Crystal  Space group  Case  measured  Method  Largest spin moment on one atom [μB]
UPt₂Si₂ (uranium platinum silicide)  I4/mmm  -  UPt2Si2 (P4/nmm): ordered moment 1.93 μB (for U, the component along c, beside a modulation of 0.72 μB, at 2.3 K, by neutron diffraction, on a single crystal)  DFT (PBEsol)  1.944
monoclinic NiWO₄  -  +2% biaxial strain parallel to (010)  NiWO4 (P2/c): ordered moment 2.25 μB (for Ni, by neutron diffraction, on a single crystal)  LDA+U  1.777
CaLa₂MnO₆ (calcium lanthanum manganese oxide)  R3̄  -  -  hybrid DFT (HSE06)  2.750
RbCrSnSe₄ (rubidium chromium tin selenide)  P1  P1 ordering, 56% unlike pairs  -  PBE0  3.158